Simulation summary

| formula | symmetry | experiment | functional | shear modulus [GPa] | Young modulus [GPa] |
|---|---|---|---|---|---|
| WMoIrB2 | Imm2 | - | r2SCAN+rVV10 | 176 | 451 |
| AgNO3 | R3c | - | r2SCAN+rVV10 | 8 | 23 |
| boron nitride (BN) | F4̄3m | shear modulus 410 GPa (zincblende, ceramic, resonance ultrasound spectroscopy with micromechanics correction), Young's modulus 850 GPa (cubic, ceramic, 298 K) | DFT-r2SCAN | 403 | 901 |
| Bi4SeS2 | R-3m | - | r2SCAN+rVV10 | 17 | 45 |
| YTa₂NbO₆ | Cmcm | - | DFT-PBEsol | 114 | 282 |
| YSc₆Se₈ | Fm3̄m | - | DFT-r2SCAN | 50 | 122 |
| BaW₆Br₃Cl₁₁ | P2₁ | - | DFT-r2SCAN | 3 | 8 |
| Ta₃WNi₄B₄ | Pmm2 | - | DFT-r2SCAN | 166 | 416 |
| ordered Ge₀.₉Si₀.₁ | I4̄m2 | - | DFT-r2SCAN | 57 | 136 |
| hexagonal nickel monoselenide | P6₃/mmc | - | DFT-r2SCAN | 42 | 110 |
| MgAl3SiP5 | P21 | - | DFT-r2SCAN | 45 | 114 |
| TiNb3Te3I5 | Cm | - | r2SCAN+rVV10 | 25 | 63 |
| copper sesquioxide (Cu₂O₃) | Fdd2 | - | r2SCAN+U | 55 | 141 |
| La₂Cu₂O₅ | Pbam | - | r2SCAN+U | 59 | 154 |
| LaOS | Cmce | - | DFT-r2SCAN | 43 | 111 |
| PrZn₂ | Imma | - | DFT-r2SCAN | 24 | 63 |
| LaPtTaO₆ | P312 | - | DFT-r2SCAN | 47 | 128 |
| V₃N | P2₁ | - | DFT-r2SCAN | 112 | 292 |
| NbNiTe5 | Cmcm | - | r2SCAN+rVV10 | 18 | 47 |
| spinel cadmium aluminum sulfide | Fd3̄m | - | DFT-r2SCAN | 36 | 96 |
| Be₄GeTe₅ | P3m1 | - | r2SCAN+rVV10 | 39 | 94 |
| hydrogen bromide (HBr) | Pnma | - | r2SCAN+D4 | 4 | 10 |
| orthorhombic lithium gallium disulfide | - | - | DFT-r2SCAN | 24 | 62 |
| ErFe₂B₂C | I4/mmm | - | DFT-r2SCAN | 88 | 220 |
| magnesium hexafluorostannate (MgSnF₆) | R3̄ | - | DFT-r2SCAN | 31 | 63 |
| Ba3WO6 | P-1 | - | r2SCAN+U | 34 | 91 |
| LaScGe | P4/nmm | - | DFT-r2SCAN | 38 | 95 |
| ordered Cs₃CuSiTe₃.₅Se₀.₅ | Cm | - | DFT-r2SCAN | 7 | 17 |
| ScHfIrPtSb₂ | R3m | - | r2SCAN+rVV10 | 70 | 181 |
| Ag₇Mg₃Co₇Pt₃Au₆O₂₆ | R3 | - | r2SCAN+U | 58 | 155 |
| Ag₄Mn₃O₈ | R32 | - | r2SCAN+U | 29 | 80 |
| Mg5Al16O3 | I4mm | - | DFT-r2SCAN | 44 | 109 |